Calculated properties

- rhombohedral ordered Mg0.375Zn0.625Se0.25Te0.75 (R3m, rhombohedral): PET-OMat-S (machine-learned potential) cell volume per atom 29.7 Å3/atom
- RuNiAl2 (P4/mmm), -0.8% biaxial strain in the (001) plane: LAK cell volume per atom 12.8 Å3/atom
- β-quartz SiO2, +1.5% biaxial strain in the (0001) plane: PBEsol cell volume per atom 14.0 Å3/atom [expt.: unstrained SiO2 (P6222): volume = 13.23 Å³/atom (diffraction)]
- wurtzite HgTe, +1.5% biaxial strain in the (11-20) plane: LDA (remark: without LO-TO splitting) highest-frequency Γ mode without LO–TO splitting 137 cm-1 [expt.: HgTe (zinc blende, F-43m): highest zone-centre phonon = 116 cm⁻¹ (film, 1.5 K, resonant Raman scattering)]
- Cr3GaP (Pm-3m): LDA bulk modulus B0 117 GPa
- trigonal Zn2MgO3 (P3m1, trigonal), -4.5% biaxial strain in the (10-10) plane: PBE mh* (harmonic average over directions) 0.786 m0, E(ε) − E(0) 27.40 meV atom⁻¹, mean in-plane stress σ∥ (positive = tensile) -7.569 GPa
- TeMoO6 (P4/mbm), at 20 GPa: LDA theoretical minimum direct band gap 0.797 eV
- hexagonal Al3Cu3Ir2 (P-6m2, hexagonal): PBE cell volume per atom 14.8 Å3/atom